At the HSE06@PBE level, monoclinic Bi1 Cl4 Li1 (C2/m) shows a calculated E_gap of 3.7 eV. According to PBE+D3(BJ), a neutral Se-on-W antisite (site 2 of 3) in trigonal ordered W0.75Mo0.25S0.25Se1.75 (P3m1) (36-atom simulation cell) has a total magnetic moment per cell of 0.071 μB and a largest local magnetic moment (spin contribution) of 0.023 μB. According to PBEsol, the (11-20) face of trigonal Au1 Ni1 Pd1 Sn1 (P3m1) (d_slab = 4.0 Å) has a work function φ of 4.7 eV. According to PBE, monoclinic La1 O4 Ta1 (P2/c) has a crystal density of 7.554 g/cc, a mean distance to the closest neighbouring atom of 2.018 Å, a lattice constant a of 5.343 Å, a b lattice parameter of 5.771 Å, a lattice constant c of 5.511 Å and an angle β between the conventional lattice vectors a and c of 96.77 deg. At the PBE+D3(BJ) level, Nb substituting for Ti in Hf2TiSe6 (P-3m1) (1 in 4) shows a substitution energy E_sub of 1.0 eV. According to rev-vdW-DF2, the (110) face of InSb-I (d_slab = 4.6 Å) has an electron affinity of 4.0 eV. When it is measured, the electron affinity is 4.59 eV (single crystal, (110) face, photoelectric threshold minus gap). At the PBEsol level, cubic Ca1 Cl2 (Fm-3m) shows a V/N of 24 Å³/atom. As measured, Ca1 Cl2 (Pnnm) has a volume of 28.09 Å³/atom (diffraction). At the PET-OMAD-S (machine-learned potential) level, the (010) face of monoclinic Bi1 Pb1 (P2_1/m) (d_slab = 9.0 Å) (remark: doubtful) shows a surface energy of 0.3 J/m^2. According to PBE+D3(BJ), a sheet of CdCl2-type NiI2 (R-3m) (2 layers) (remark: not the ground state) has an ionisation energy of 5.1 eV. According to PBE, eta-AuSn4 (Ccce) has a density of states within about 0.4 eV of the Fermi energy of 0.428 states/eV per atom. According to PBE, a neutral Se vacancy defect in a sheet of Nb1 Se2 (36-atom simulation cell) has a density of states within about 0.4 eV of the Fermi energy of 0.369 states/eV per atom. At the PBEsol level, a Pd-on-Pt substitution (11-fold site) in trigonal Pt2 Si1 (P31m) (substituted fraction x = 1/18) shows a density of states within about 0.4 eV of the Fermi energy of 0.193 states/eV per atom. At the PBEsol level, orthorhombic N1 Na1 O2 (Imm2) shows a V/N of 13 Å³/atom. As measured, it has a volume of 13.92 Å³/atom (diffraction). At the PBE+D3 level, the (11-20) face of hexagonal Br2 Cs3 H1 (P-6m2) (d_slab = 7.3 Å) shows a calculated E_gap of 2.7 eV. At the SevenNet-0 (machine-learned potential) level, a neutral Sn vacancy defect in a sheet of O1 Sn1 (36-atom cell, O-rich growth conditions) shows a formation energy E_f of -1.0 eV. According to r2SCAN, a Sn-on-Ga substitution in cubic Br3 Ga1 In3 (Pm-3m) (substituted fraction x = 1/4) has a lattice constant a of 5.938 Å, an average distance from the impurity site to the 6 nearest atoms of 3.066 Å and a relative change in mean atomic volume of 0.759 %. At the PW91 level, the (010) face of orthorhombic Ba1 Br1 Sb1 (Fdd2) (d_slab = 5.1 Å) shows an ionisation energy of 3.5 eV. According to r²SCAN+D3(BJ), a sheet of monoclinic Mo1 S6 W2 (Cm) (2L) has an energy of cleavage of 0.5 J/m^2. At the PBE level, tetragonal ordered Ca2TiSi0.5Ge0.5O6 (I4/mmm) (remark: doubtful) shows an average electron effective mass of 0.56 m₀. According to PBE, orthorhombic B4 Sc1 Ti1 (Immm) has a crystal density of 4.061 g/cc, a mean distance to the closest neighbouring atom of 2.002 Å, a lattice constant a of 3.083 Å, a b lattice parameter of 5.347 Å, a lattice constant c of 6.751 Å and a mean separation ⟨d⟩ between titanium and its 12 closest neighbors of 2.452 Å. At the rev-vdW-DF2 level, Sb2S3 (P-3m1) shows an average electron effective mass of 0.20 m₀. According to PBE, a Hf-on-Ti substitution in monoclinic O4 Si1 Ti1 (C2) (substituted fraction x = 1/6) (remark: doubtful: it includes the strain energy of another functional's geometry) has a substitution energy E_sub of -0.7 eV. At the PBE level, the (010) face of orthorhombic Ag2 O3 (Fdd2) (d_slab = 12.8 Å) shows an ionisation energy of 6.9 eV. According to LDA, neutral H in an interstitial position in cubic Nb1 O1 (Pm-3m) (24-atom simulation cell) has a density of states within about 0.4 eV of the Fermi energy of 0.367 states/eV per atom. According to RPBE, the (001) face of orthorhombic Al2 Cu1 (Immm) (d_slab = 4.1 Å) has a work function φ of 4.3 eV. At the PBE+D3(BJ) level, a sheet of monoclinic Sb3 Sc1 Se2 Te4 (Pm) (1L) (remark: doubtful) shows an electron affinity of 4.4 eV. According to PBEsol, a neutral P-on-N antisite in trigonal Al1 In2 N1 P2 (P3m1) (24-atom simulation cell) has a mean outward displacement of first-shell atoms from the defect site of 0.244 Å and a largest atomic shift in the host crystal of 0.375 Å. At the LDA level, rhombohedral Bi2 Ge1 Se2 Te2 (R3m) (remark: doubtful: the gap is so narrow that the bands may be inverted) shows an orientationally averaged effective hole mass (harmonic average) of 0.077 m₀. According to r2SCAN, the (11-20) face of rhombohedral ordered Cd0.5Zn0.5Se (R3m) (d_slab = 8.3 Å) has an ionisation energy of 6.0 eV. At the r2SCAN level, the (010) face of orthorhombic Ge1 O4 Ru1 (Cmmm) (d_slab = 12.7 Å) shows a calculated E_gap of 0.0 eV. According to PET-OMat-S (machine-learned potential), monoclinic Ni5 Pd2 (C2/m) has a V/N of 12 Å³/atom. According to LDA, Ni6CuAu5 (Pmm2) has a calculated E_gap of 0.0 eV.